TiTaO<sub>4</sub> (space group P-4m2, tetragonal), lattice fixed to that of ScTaO<sub>4</sub> / DFT (LDA) / magnetization M 0.13 μB per atom
Fe<sub>3</sub>Sn (space group P6<sub>3</sub>/mmc, hexagonal), ferromagnetic order / DFT (LDA) / magnetization M 1.63 μB per atom; vs experiment: Fe3Sn (P63/mmc): saturation moment per atom = 1.7 μB (single crystal, 2 K, SQUID magnetometry)
Ca<sub>2</sub>Cu<sub>2</sub>VO<sub>5</sub> (space group Cmmm, orthorhombic) / DFT-r2SCAN / magnetization M 0.00 μB per atom
RuNbO4 (space group Cmmm), +2.4% biaxial strain in the (100) plane / LAK / magnetization M 0.17 μB per atom
hexagonal gadolinium oxide (space group P-3m1, trigonal), -3% [11-20] uniaxial strain, lateral dimensions fixed / DFT-PBEsol / magnetization M 2.80 μB per atom
CoFe (space group Cm, monoclinic), +1.6% strain applied along the [100] axis / DFT (LDA) / magnetization M 2.21 μB per atom; vs experiment: unstrained CoFe (CuZn type, Pm-3m): saturation moment per atom = 2.35 μB (0 K, ordered state)
Nb<sub>2</sub>Ni<sub>12</sub>P<sub>7</sub> (space group P-6, hexagonal) / DFT-PBE / magnetization M 0.00 μB per atom
ZnNi2O4 (space group Fd-3m) / DFT-PBEsol / magnetization M 0.29 μB per atom
Ni<sub>3</sub>SO<sub>6</sub> (space group R3, rhombohedral) / DFT-PBE (remark: not the ground state) / magnetization M 0.60 μB per atom
Ba<sub>2</sub>RuTaO<sub>6</sub> (space group P4/mmm, tetragonal), +2% equibiaxial strain in (001) / DFT-PBEsol / magnetization M 0.12 μB per atom
MnSbS2Br (space group C2/m), spins ferromagnetic / DFT-PBE / magnetization M 1.00 μB per atom
Fe<sub>2</sub>PtNi<sub>9</sub> (space group P4/mmm, tetragonal), +3% equibiaxial strain in (001) / DFT-PBE / magnetization M 0.94 μB per atom